Calculated properties

Experiment gives Fe2Ca2O5 (Pnma) a volume of 12.40 Å³/atom (diffraction). With r2SCAN+U, we obtain for Fe2Ca2O5 [P-3m1] an atomic volume of 12.8 A^3/atom.
Calculations on Zr12Si8SeS3 [Pmm2] with r²SCAN yield a magnetization M of 0.00 μ_B/atom.
With r2SCAN+D4, we obtain for Li6AlTa24Se49 [Cm] a ρ_calc of 7.82 g/cm^3, an energy above the lowest-energy combination of other phases of 24 meV atom⁻¹ and a density of states at the Fermi energy of 0.23 per eV per atom.
Calculations on the (110) surface of CoRu3Si4 [Im-3m] with r²SCAN yield a surface energy of 1.31 J/m².
Calculations on InIrCa4 [F-43m] with r²SCAN (remark: with spin-orbit coupling) yield an energy above the lowest-energy combination of other phases of 55 meV atom⁻¹.
With r2SCANh, we obtain for Ca23HgSb8B8O24 [P3] a magnetization M of 0.00 μ_B/atom.
Calculations on a neutral oxygen monovacancy in Nb3BiNa11KO16 [P1] with r²SCAN yield a change in total supercell magnetisation on introducing a vacancy of 0.00 μB.
Calculations on Zn2OH(OH) [Cmc21] with an optimally tuned hybrid with spin-orbit coupling yield a theoretical E_g of 4.82 eV.